Computed values

Crystal; Symmetry; Case; Functional; Remark; Result; lab value
KNbO3; Pm-3m; -1% uniaxial strain along [001]; HISS; -; theoretical VBM–CBM gap 3.5 eV; -
Pd₈CoFe₂; C2/m; -; DFT (PBEsol); -; "DOS within ~0.4 eV of E_F 0.898 states/eV per atom; DOS spin polarization near E_F -41.90 %; largest single-site spin moment (m_max) 3.141 Bohr magnetons"; -
In₃Sc₄Se; Cmmm; -; vdW-DF-cx; -; DOS within ~0.2 eV of E_F 0.689 states/eV per atom; -
PdSi₂; Fm3̄m; -; PET-MAD-S 1.6 (machine-learned potential); without LO-TO splitting; highest optical phonon frequency at Γ 254 cm⁻¹; -
Pd₃PtMg₂; Cmmm; +2.25% equibiaxial strain in (001), other strain components zero; DFT-LDA; -; theoretical VBM–CBM gap 0.0 eV; -
VTlAgF₆; F4̄3m; -4.5% equibiaxial strain in (111), other strain components zero; DFT (PBEsol); -; magnetic moment per atom 0.1 μB per atom; -
TaIr3; Pmmn; -; OFR2; -; average volume per atom 15 Å^3/atom; TaIr3 (Pm-3m): volume = 14.67 Å³/atom (diffraction)
Sr2CaNBi; P4/mmm; -; DFT (PBEsol); -; "G_Hill 42.17 GPa; aggregate Young's modulus Y (VRH) 99.11 GPa; frequency of the highest optical mode at Γ in the computed cell 386.5 cm⁻¹; VRH Poisson's ratio 0.175; longitudinal wave speed c_L in a polycrystal 4.387 km/s; transverse acoustic velocity v_T in polycrystalline form 2.753 km/s"; -
Cr₃Ti₃CN₅; P3m1; -; r2SCAN meta-GGA; -; average volume per atom 9 Å^3/atom; -
SbTaO₄; Cmc2₁; -; PET-OMAD-S (machine-learned potential); -; average volume per atom 14 Å^3/atom; SbTaO4 (Pnna): volume = 13.37 Å³/atom (diffraction)
Sn₂NiCu₄Ag; Pm; +2% biaxial strain parallel to (010); WC; -; average volume per atom 15 Å^3/atom; -
AlPGeS; P3m1; same cell size and shape as AlPSiS; rev-vdW-DF2; -; bulk modulus 43 GPa; -
Ba₅Sb₂OTe; P4/mmm; -; MACE-MPA-0 (machine-learned potential); -; average volume per atom 39 Å^3/atom; -
SnCoAu₂; P4/mmm; -; HSE06 hybrid DFT; -; theoretical VBM–CBM gap 0.0 eV; -
TiHgCu₂Se₂Te₂; C2; -; HSE06 hybrid DFT; -; theoretical VBM–CBM gap 0.8 eV; -
NiIr₅; Cmmm; same cell size and shape as Co₅Ni; HSE06 hybrid DFT; -; DOS within ~0.2 eV of E_F 0.670 states/eV per atom; -
BiHg₂BaSb; P2₁/m; -; r2SCAN meta-GGA; -; "volumetric mass density 8.920 g/cm^3; average nearest-neighbour interatomic distance 3.056 Å; cell parameter a 5.650 Å; unit cell dimension b 4.894 Å; lattice constant c 11.73 Å; β (conventional cell) 93.75 °"; -
CoCrH6; R-3; -; r2SCAN meta-GGA; -; average volume per atom 6 Å^3/atom; -
C₆H₈N₂; P2₁/c; external pressure of 1.5 GPa; evGW0@r2SCAN; -; theoretical VBM–CBM gap 5.4 eV; -
Bi₄AuPd₂; R3̄m; external pressure of 3 GPa; r2SCAN meta-GGA; -; volumetric change -3.192 %; -
CdH₁₂TeO₉; R3; -; DFT (PBEsol); doubtful; electron effective mass m* 1.57 m_0; -
CsAuZnSe2; Cmme; -; M06; -; theoretical VBM–CBM gap 3.4 eV; -
ZrLa₂O₂; I4/mmm; -; MACE-MPA-0 (machine-learned potential); doubtful: it relaxed to a cell whose proportions differ from the given one's by over 8%; average volume per atom 23 Å^3/atom; -
CdTl₂GeS₄; I4̄2m; -; HSE06 hybrid DFT; -; "theoretical direct gap E_g,dir 1.591 eV; hole conductivity effective mass (directional harmonic mean) 0.721 m_0"; -